Crystal, Symmetry, System, experimental value, Method, Remark, Result
Pt2CuIn4(11-20), "R-3m, #166", thickness t = 4.3 Å, -, r²SCAN+SOC, -, mean density of states in a window of roughly ±0.2 eV centred on EF 0.561 states/eV per atom
TiNi4P2, P42/mnm, "(001) surface, 5.3 Å film", -, DFT-PBEsol, -, mean density of states in a window of roughly ±0.2 eV centred on EF 1.050 states/eV per atom
PtVMoSe6, "Cm, #8", "nanosheet, thickness of 2 layers", -, rVV10, -, mean density of states in a window of roughly ±0.2 eV centred on EF 0.468 states/eV per atom
Ti4NiGe3(1 0 1), "I4/mcm, #140", thickness t = 11.0 Å, -, DFT-PBEsol, -, mean density of states in a window of roughly ±0.2 eV centred on EF 1.055 states/eV per atom; maximum local spin moment 0.000 μB
Y4CuIn, P21/m, "(001) surface, 8.4 Å film", -, N12, -, mean density of states in a window of roughly ±0.2 eV centred on EF 1.144 states/eV per atom
ZrTi3N4, "I4/mmm, #139", -, -, DFT (LDA), -, mean density of states in a window of roughly ±0.2 eV centred on EF 0.418 states/eV per atom
Ti5Te4, I4/m, -, -, HISS, -, mean density of states in a window of roughly ±0.2 eV centred on EF 0.509 states/eV per atom
NiPt, "P3m1, #156", -, "Ni0.5Pt0.5 (alloy, Fm-3m): ordered moment 0.28 μB (for Ni, magnetic diffuse neutron scattering)", DFT-PBEsol, -, mean density of states in a window of roughly ±0.2 eV centred on EF 1.551 states/eV per atom; spin polarisation in the vicinity of the Fermi level -60.68 %; maximum local spin moment 0.813 μB
perovskite YRuO3(1 0 0), -, thickness t = 8.7 Å, -, DFT-PBEsol, -, mean density of states in a window of roughly ±0.2 eV centred on EF 0.569 states/eV per atom; spin polarisation in the vicinity of the Fermi level -7.16 %; maximum local spin moment 0.194 μB
Nb8Rh(1 1 0), "I4/mmm, #139", thickness t = 13.7 Å, -, DFT-HSE06, -, mean density of states in a window of roughly ±0.2 eV centred on EF 0.697 states/eV per atom
Y2ZnSn(0 1 0), "P2_1/m, #11", thickness t = 8.4 Å, -, DFT-r2SCAN, -, mean density of states in a window of roughly ±0.2 eV centred on EF 0.859 states/eV per atom
CaCuSn(10-10), "P-62m, #189", thickness t = 19.1 Å, -, vdW-DF3-opt2, -, mean density of states in a window of roughly ±0.2 eV centred on EF 0.513 states/eV per atom
TaWMo2(0 1 0), "Immm, #71", thickness t = 9.0 Å, -, DFT (LDA), -, mean density of states in a window of roughly ±0.2 eV centred on EF 0.728 states/eV per atom
Sc3S2(11-20), "R-3m, #166", thickness t = 7.1 Å, -, HISS, -, mean density of states in a window of roughly ±0.2 eV centred on EF 0.547 states/eV per atom
Au3Cu, P63/mmc, "(0001) surface, 11.7 Å film", -, WC, doubtful, mean density of states in a window of roughly ±0.2 eV centred on EF 0.344 states/eV per atom
HfAs(0 0 1), "Cmcm, #63", thickness t = 10.9 Å, -, DFT-r2SCAN, -, mean density of states in a window of roughly ±0.2 eV centred on EF 0.446 states/eV per atom
NbPtS2Se2, "Pm, #6", -, -, rVV10, -, mean density of states in a window of roughly ±0.2 eV centred on EF 0.549 states/eV per atom; VRH shear modulus G 22.83 GPa; VRH Young's modulus 58.12 GPa; isotropic Poisson ratio (VRH) 0.273
BaMgAu(1 0 1), "P4/nmm, #129", thickness t = 15.9 Å, -, DFT-HSE06, -, mean density of states in a window of roughly ±0.2 eV centred on EF 0.605 states/eV per atom
Fe3Co4, -, "slab model of the (001) surface, film thickness ~10 Å, {100}-oriented with respect to the parent cubic axes, Pd in place of the outermost Co", -, DFT-PBEsol, -, mean density of states in a window of roughly ±0.2 eV centred on EF 0.766 states/eV per atom; spin polarisation in the vicinity of the Fermi level -59.26 %; maximum local spin moment 2.897 μB
Sc2GeN(10-10), "P6_3/mmc, #194", thickness t = 13.9 Å, -, DFT-r2SCAN, -, mean density of states in a window of roughly ±0.2 eV centred on EF 0.379 states/eV per atom
V4Pd, "Fmmm, #69", -, -, SG4, -, mean density of states in a window of roughly ±0.2 eV centred on EF 1.251 states/eV per atom
ZnAl3, -, "slab model of the (110) surface, t_film ≈ 8 Å, surface ∥ parent {100}_cubic", -, DFT-r2SCAN, -, mean density of states in a window of roughly ±0.2 eV centred on EF 0.409 states/eV per atom
AgZn2Ga, "P4/mmm, #123", -, -, DFT-r2SCAN, -, mean density of states in a window of roughly ±0.2 eV centred on EF 0.265 states/eV per atom
WRh2(0 0 1), "I4_1/amd, #141", thickness t = 11.5 Å, -, DFT-HSE06, -, mean density of states in a window of roughly ±0.2 eV centred on EF 0.637 states/eV per atom
Hf2CoNi6(0 0 1), "C2/m, #12", thickness t = 11.9 Å, -, HISS, -, mean density of states in a window of roughly ±0.2 eV centred on EF 0.299 states/eV per atom; spin polarisation in the vicinity of the Fermi level 13.08 %; maximum local spin moment 1.967 μB
WB2(11-20), "R-3m, #166", thickness t = 11.7 Å, -, DFT-PBEsol, -, mean density of states in a window of roughly ±0.2 eV centred on EF 0.214 states/eV per atom
CuGe2P3(0 1 0), "Imm2, #44", thickness t = 11.3 Å, -, r²SCAN+rVV10, -, mean density of states in a window of roughly ±0.2 eV centred on EF 0.144 states/eV per atom
Zr2TiGa2(1 0 0), "P4/mbm, #127", thickness t = 10.5 Å, -, DFT-HSE06, -, mean density of states in a window of roughly ±0.2 eV centred on EF 0.431 states/eV per atom; spin polarisation in the vicinity of the Fermi level 11.28 %; maximum local spin moment 1.337 μB
In3Sb2, P-3m1, "(10-10) surface, 8.5 Å film", -, DFT-PBEsol, -, mean density of states in a window of roughly ±0.2 eV centred on EF 0.436 states/eV per atom
Nb2WTiO8, Cmmm, "(010) surface, 10.3 Å film", -, DFT-r2SCAN, -, mean density of states in a window of roughly ±0.2 eV centred on EF 0.511 states/eV per atom
NiAu2In(1 0 0), "I4/mmm, #139", thickness t = 8.1 Å, -, BEEF-vdW, doubtful, mean density of states in a window of roughly ±0.2 eV centred on EF 0.560 states/eV per atom
Mg8Pd2Sn3(1 0 0), "Cmmm, #65", thickness t = 4.3 Å, -, DFT-HSE06, -, mean density of states in a window of roughly ±0.2 eV centred on EF 0.282 states/eV per atom